Calculated properties

Q: What does r²SCAN give for Ba2La2Co4O11 (space group P4/mmm) (remark: the magnetic order is undecided)?
A: The largest site-resolved magnetic moment is 2.76 μ_B, the magnetic polarization J is 0.19 T, the Fermi-level spin polarization magnitude is 75 % and the energy advantage of parallel spin alignment over the best alternative arrangement is -91 meV per magnetic atom.

Q: What does r²SCAN give for Mn4FeRh (space group P4/mmm) (remark: the magnetic order is undecided)?
A: The largest site-resolved magnetic moment is 3.83 μ_B, the magnetic polarization J is 0.33 T, the Fermi-level spin polarization magnitude is 7 % and the energy advantage of parallel spin alignment over the best alternative arrangement is -218.5 meV per magnetic atom.

Task: estimate the r²SCAN+U result for GaVO3 (space group R3c).
Answer: largest site-resolved magnetic moment 1.56 μ_B, magnetic polarization J 0.47 T and energy advantage of parallel spin alignment over the best alternative arrangement 6 meV per magnetic atom

Q: What does HSE give for Li2AgO2 (space group C2/m)?
A: The largest site-resolved magnetic moment is 0.45 μ_B, the magnetic polarization J is 0.00 T and the energy advantage of parallel spin alignment over the best alternative arrangement is -8 meV per magnetic atom.

Task: estimate the r²SCAN+rVV10 result for AgVP2Se6 (space group C2) (remark: the magnetic order is undecided).
Answer: largest site-resolved magnetic moment 1.85 μ_B, magnetic polarization J 0.10 T and energy advantage of parallel spin alignment over the best alternative arrangement 1 meV per magnetic atom
Measurements on it find a saturation moment per atom of 0.15 μB (isothermal magnetization).

Q: What does r²SCAN give for NaMnTe2 (space group I212121)?
A: The largest site-resolved magnetic moment is 4.03 μ_B, the magnetic polarization J is 0.00 T and the energy advantage of parallel spin alignment over the best alternative arrangement is -1.7 meV per magnetic atom.

Q: What does r²SCAN+U give for RbMgVCl6 (space group P312)?
A: The largest site-resolved magnetic moment is 1.76 μ_B, the magnetic polarization J is 0.09 T and the energy advantage of parallel spin alignment over the best alternative arrangement is 0.0 meV per magnetic atom.

Task: estimate the r²SCAN result for Na2FeIO6 (space group R3).
Answer: largest site-resolved magnetic moment 3.89 μ_B, magnetic polarization J 0.00 T and energy advantage of parallel spin alignment over the best alternative arrangement -9 meV per magnetic atom